DFT results

When NbVS₄ (No. 187) is calculated with MS2, the D(E) averaged from about 0.2 eV below to about 0.2 eV above EF is 0.449 states/eV per atom, the spin polarisation in the vicinity of the Fermi level is -6.31 % and the largest local spin magnetic moment μ_spin is 0.902 μB.
When cubic germanium(II) sulfide (No. 225) is calculated with DFT (PBE), the incompressibility is 64 GPa. In experiments on GeS (alpha-SnS type, Pnma), the bulk modulus is 40.7 GPa.
When LaYO3 (P3m1) (-0.75% uniaxial strain along [0001]) is calculated with DFT (PBE), the average volume per atom is 15.2 Å^3/atom.
When CuSn8Sb (C222) (on the lattice of AuSn8Sb) is calculated with DFT (LDA) (remark: doubtful), the D(E) averaged from about 0.2 eV below to about 0.2 eV above EF is 0.542 states/eV per atom.
We ran DFT (PBE) on In6AlGaS8 (Amm2) (+1.2% biaxial strain in the (010) plane) and found that its average volume per atom is 27.6 Å^3/atom.
When Ta₃C₂ (No. 194) is calculated with DFT (r2SCAN), the D(E) averaged from about 0.2 eV below to about 0.2 eV above EF is 0.548 states/eV per atom.
We ran rev-vdW-DF2 on BaAl₂ZrO₆ (No. 155) and found that its harmonic mean of the directional hole effective masses is 1.110 m₀.
When a sheet of La2GeBr2 is calculated with DFT (LDA), the electron affinity χ is 4.50 eV.
We ran DFT (PBEsol) on MgZnTe2 (R3m) and found that its average volume per atom is 30.5 Å^3/atom.
We ran DFT (PBEsol) on Ga₂PAs (No. 8) (+2.4% equibiaxial strain in (010)) (remark: doubtful: the gap is so narrow that the bands may be crossed or inverted) and found that its calculated Eg is 0.09 eV. Experimentally, unstrained Ga2PAs (alloy, F-43m) has a band gap of 2.0 eV (300 K).
We ran DFT (PBE) on PbSnCTe (No. 160) (under uniaxial strain of +1% in the [112̄0] direction) and found that its D(E) averaged from about 0.2 eV below to about 0.2 eV above EF is 0.326 states/eV per atom.
When beta-disodium disulfide is calculated with PET-OMat-S (machine-learned potential), the ΔHf is -0.85 eV/atom. In the lab, it shows a formation enthalpy of -398 kJ/mol for Na2S2, or -1.03 eV/atom (powder, 298.15 K, experimental value quoted from the National Bureau of Standards tables).
When Cu₄Zn (No. 187) (sheared by +3.6% between the [0001] and [112̄0] axes) is calculated with PET-OMAD-S (machine-learned potential), the strain energy per atom is 2.134 meV/atom and the stress in shear is 1.622 GPa.
We ran HSE06@PBE on Mg₂ZnCdO₄ (No. 115) and found that its calculated Eg (direct) is 2.981 eV.
When SrCaNCl (No. 160) (+1.2% equibiaxial strain in (0001)) is calculated with DFT (PBEsol), the calculated Eg is 2.16 eV.
When double perovskite Ba₂CaMoO₆ is calculated with DFT (PBEsol), the calculated Eg (direct) is 2.187 eV.